Simulation summary

When ScRh4In3 [#47] is calculated with r2SCAN, the D_calc is 10.09 g/cc, the average nearest-neighbor distance ⟨d_NN⟩ is 2.770 Å, the length of lattice vector a is 3.358 Å, the lattice parameter b is 4.423 Å, the c-axis lattice parameter is 8.876 Å and the average In-site bond length (14 nearest neighbors) is 2.966 Å. We ran r2SCAN on W3Pt [#223] (under biaxial strain of +2% in the (001) plane) and found that its D_calc is 19.11 g/cc, its average nearest-neighbor distance ⟨d_NN⟩ is 2.590 Å, its shortest Pt–neighbor distance in the first coordination shell is 2.794 Å, its longest center-to-vertex distance in the Pt coordination polyhedron is 2.856 Å and its strain along the (001) plane normal is -1.060 %. When AlO (aluminum(II) oxide) [#44] is calculated with HSE06, the D_calc is 2.450 g/cc, the average nearest-neighbor distance ⟨d_NN⟩ is 1.807 Å, the length of lattice vector a is 2.950 Å, the lattice parameter b is 8.277 Å, the c-axis lattice parameter is 4.771 Å and the average Al-site bond length (3 nearest neighbors) is 1.811 Å. In experiments on Cu2ZnSnS4 (tetragonal, I-4), the density is 4.49 g/cm³ (directly measured density). We ran r2SCAN on Cu2ZnSnS4 (copper zinc tin sulphide) [#26] and found that its D_calc is 4.578 g/cc, its average nearest-neighbor distance ⟨d_NN⟩ is 2.303 Å, its length of lattice vector a is 7.616 Å, its lattice parameter b is 6.620 Å and its c-axis lattice parameter is 6.323 Å. When LaIrSbO6 [#162] is calculated with r2SCAN, the D_calc is 7.189 g/cc, the average nearest-neighbor distance ⟨d_NN⟩ is 2.040 Å, the length of lattice vector a is 5.299 Å and the c-axis lattice parameter is 10.43 Å. When BaMgZnGa2 [#22] is calculated with r2SCAN, the D_calc is 5.145 g/cc, the average nearest-neighbor distance ⟨d_NN⟩ is 2.824 Å, the length of lattice vector a is 6.501 Å, the lattice parameter b is 11.17 Å and the c-axis lattice parameter is 19.54 Å. We ran r2SCAN on Mn5Ta [P-62m] and found that its D_calc is 8.129 g/cc, its average nearest-neighbor distance ⟨d_NN⟩ is 2.788 Å, its length of lattice vector a is 4.862 Å, its c-axis lattice parameter is 4.547 Å and its average Mn-site bond length (12 nearest neighbors) is 2.798 Å. When C8H4Cr2S8P2 [Cmce] is calculated with r2SCAN+rVV10, the D_calc is 1.784 g/cc, the average nearest-neighbor distance ⟨d_NN⟩ is 1.538 Å, the length of lattice vector a is 13.99 Å, the lattice parameter b is 12.58 Å, the c-axis lattice parameter is 11.06 Å and the mean first-shell distance ⟨R⟩ for the S site is 1.549 Å. When Co3Pd2 [#166] (ferromagnetic (11-20) planes stacked antiferromagnetically) is calculated with PBEsol, the D_calc is 10.54 g/cc and the average nearest-neighbor distance ⟨d_NN⟩ is 2.463 Å. When Cd3Hg3Se5Te [#12] is calculated with r2SCAN, the D_calc is 8.308 g/cc, the average nearest-neighbor distance ⟨d_NN⟩ is 2.802 Å, the length of lattice vector a is 12.87 Å, the lattice parameter b is 5.840 Å, the c-axis lattice parameter is 8.158 Å and the conventional unit-cell parameter β is 107.7 deg. When Hg2Cd5S7 [I-4m2] is calculated with PBEsol, the D_calc is 5.660 g/cc, the average nearest-neighbor distance ⟨d_NN⟩ is 2.527 Å, the length of lattice vector a is 4.133 Å, the c-axis lattice parameter is 40.80 Å and the average Cd-site bond length (4 nearest neighbors) is 2.523 Å. In experiments on unstrained AlAs (F-43m), the density is 3.73 g/cm³ (300 K). We ran PBEsol on cubic aluminium arsenide (under biaxial strain of -1% in the (001) plane) and found that its D_calc is 3.729 g/cc, its average nearest-neighbor distance ⟨d_NN⟩ is 2.452 Å, its shortest As–neighbor distance in the first coordination shell is 2.452 Å, its longest center-to-vertex distance in the As coordination polyhedron is 2.452 Å and its strain along the (001) plane normal is 0.999 %. We ran PBEsol on Zr5CrN6 [#12] (remark: not the ground state) and found that its D_calc is 7.238 g/cc, its average nearest-neighbor distance ⟨d_NN⟩ is 2.195 Å, its length of lattice vector a is 5.506 Å, its lattice parameter b is 9.542 Å, its c-axis lattice parameter is 5.493 Å and its conventional unit-cell parameter β is 109.7 deg. We ran r2SCAN on CaTa2Sb2O11 [Cm] and found that its D_calc is 5.693 g/cc, its average nearest-neighbor distance ⟨d_NN⟩ is 1.902 Å, its length of lattice vector a is 9.247 Å, its lattice parameter b is 5.890 Å, its c-axis lattice parameter is 9.169 Å and its conventional unit-cell parameter β is 106.3 deg. When Cs2NaCrI6 [#164] is calculated with r2SCAN, the D_calc is 4.216 g/cc, the average nearest-neighbor distance ⟨d_NN⟩ is 3.062 Å, the length of lattice vector a is 8.214 Å, the c-axis lattice parameter is 7.430 Å and the average Cr-site bond length (6 nearest neighbors) is 2.781 Å. We ran PBEsol on CoIr2Pd3 [#155] and found that its D_calc is 15.32 g/cc, its average nearest-neighbor distance ⟨d_NN⟩ is 2.675 Å, its length of lattice vector a is 4.639 Å, its c-axis lattice parameter is 13.30 Å and its average Ir-site bond length (12 nearest neighbors) is 2.692 Å. When BaCa3Se4 [I4/mmm] is calculated with HSE06, the D_calc is 4.086 g/cc, the average nearest-neighbor distance ⟨d_NN⟩ is 3.020 Å, the length of lattice vector a is 6.175 Å and the c-axis lattice parameter is 24.45 Å. Measurements on GeS (Pnma) find a density of 4.24 g/cm³ (orthorhombic, single crystal, calculated from X-ray cell) and a = 10.47, b = 3.64, c = 4.3 Å (295 K, on the paper's own axes). We ran r2SCAN+rVV10 on α-germanium(II) sulfide and found that its D_calc is 4.125 g/cc, its average nearest-neighbor distance ⟨d_NN⟩ is 2.423 Å, its length of lattice vector a is 10.59 Å, its lattice parameter b is 3.600 Å, its c-axis lattice parameter is 4.421 Å and its shortest interatomic distance involving Ge is 2.423 Å. We ran r2SCAN on In6AlAs6Bi [R3m] and found that its D_calc is 5.626 g/cc, its average nearest-neighbor distance ⟨d_NN⟩ is 2.642 Å, its length of lattice vector a is 4.333 Å, its c-axis lattice parameter is 74.86 Å and its average Bi-site bond length (4 nearest neighbors) is 2.796 Å. When Y2CrPt3Si4 [P-4m2] is calculated with r2SCAN, the D_calc is 9.028 g/cc, the average nearest-neighbor distance ⟨d_NN⟩ is 2.567 Å, the length of lattice vector a is 4.079 Å, the c-axis lattice parameter is 10.25 Å and the average Cr-site bond length (4 nearest neighbors) is 2.483 Å. When Sn3Pb3Se5Te [#99] is calculated with r2SCAN, the D_calc is 6.971 g/cc, the average nearest-neighbor distance ⟨d_NN⟩ is 2.903 Å, the length of lattice vector a is 4.361 Å, the c-axis lattice parameter is 18.79 Å and the average Pb-site bond length (6 nearest neighbors) is 3.138 Å. We ran r2SCAN on W2Si3 [#12] and found that its D_calc is 9.730 g/cc, its average nearest-neighbor distance ⟨d_NN⟩ is 2.466 Å, its length of lattice vector a is 12.54 Å, its lattice parameter b is 3.165 Å, its c-axis lattice parameter is 8.539 Å and its conventional unit-cell parameter β is 114.4 deg. When CdGaSiN3 [#9] is calculated with r2SCAN, the D_calc is 5.947 g/cc, the average nearest-neighbor distance ⟨d_NN⟩ is 1.856 Å, the length of lattice vector a is 9.743 Å, the lattice parameter b is 5.642 Å, the c-axis lattice parameter is 5.125 Å and the conventional unit-cell parameter β is 90.02 deg. We ran r2SCAN on TaIr2 [#181] and found that its D_calc is 19.98 g/cc, its average nearest-neighbor distance ⟨d_NN⟩ is 2.680 Å, its length of lattice vector a is 4.868 Å, its c-axis lattice parameter is 6.869 Å and its average Ir-site bond length (10 nearest neighbors) is 2.762 Å.